{"formula": "gallium antimonide", "sg": "P6̄m2, no. 187", "xc": "DFT-LDA", "N(E) within ~0.2 eV of EF [states/eV per atom]": 0.465, "avg. Fermi velocity vF [10⁵ m/s]": 11.88}
{"formula": "fluorite-type cobalt disilicide", "sg": "Fm3̄m, no. 225", "case": "under biaxial strain of +2% in the (001) plane, other dimensions fixed", "xc": "RPBE", "N(E) within ~0.2 eV of EF [states/eV per atom]": 0.390, "avg. Fermi velocity vF [10⁵ m/s]": 6.781, "strain energy Es [meV/atom]": 11.21, "mean in-plane normal stress in the tension-positive convention [GPa]": 6.474}
{"formula": "SrSc₂PbO₆", "sg": "P4/mmm, no. 123", "xc": "r2SCAN meta-GGA", "N(E) within ~0.2 eV of EF [states/eV per atom]": 0.955}
{"formula": "lutetium monosilicide", "sg": "Cmcm, no. 63", "xc": "optB88-vdW", "N(E) within ~0.2 eV of EF [states/eV per atom]": 0.468, "avg. Fermi velocity vF [10⁵ m/s]": 4.965}
{"formula": "α-PbO2-type stannic oxide", "sg": "Pbcn, no. 60", "case": "-2.25% uniaxial strain parallel to [100]", "xc": "vdW-DF-cx", "atomic volume [Å³ per atom]": 12.0, "measured": "unstrained SnO2 (P42/mnm): volume 11.92 Å³/atom (diffraction)"}
{"formula": "CuAu-type MgIn", "case": "+2% (110) biaxial strain", "xc": "PW91", "N(E) within ~0.2 eV of EF [states/eV per atom]": 0.431, "avg. Fermi velocity vF [10⁵ m/s]": 12.31}
{"formula": "HfCoNiSi₂", "sg": "I4̄m2, no. 119", "xc": "DFT (PBEsol)", "atomic volume [Å³ per atom]": 13.2}
{"formula": "Mg₃Si₂GeSb₆", "sg": "P31m, no. 157", "xc": "LAK", "remark": "doubtful: it includes the strain energy of another functional's geometry", "formation energy from the elements [eV atom⁻¹]": 0.05}
{"formula": "SiGe", "sg": "P-3m1", "case": "+1.6% biaxial strain in the (11-20) plane", "xc": "DFT (PBE)", "lowest optical phonon frequency at Γ (imaginary shown as negative) [1/cm]": 80.86}
{"formula": "AlScGaN3", "sg": "I4mm", "xc": "PET-OMAD-S (machine-learned potential)", "remark": "without LO-TO splitting", "highest Γ-point phonon frequency [1/cm]": 702}
{"formula": "GdSmFe₄Co₁₃", "sg": "R3m, no. 160", "xc": "PBE+U", "atomic volume [Å³ per atom]": 13.0}
{"formula": "Ti4In2CO", "sg": "P-3m1", "case": "-1.5% biaxial strain in the (0001) plane", "xc": "DFT (PBEsol)", "out-of-plane strain ε⊥ for the (0001) orientation [%]": 1.139}